Experiment gives CoCl2 (R-3m) a formation enthalpy of -313 kJ/mol (298 K, assessed thermochemical data).
Task: estimate the optB86b-vdW result for CdCl2-type CoCl2 in R-3m.
Answer: heat of formation -0.74 eV/atom

In experiments on NaBr (Fm-3m), the volume is 26.65 Å³/atom (305 K, diffraction).
Q: What does PBE0 give for rock-salt NaBr?
A: The mean atomic volume is 26.9 Å³ per atom.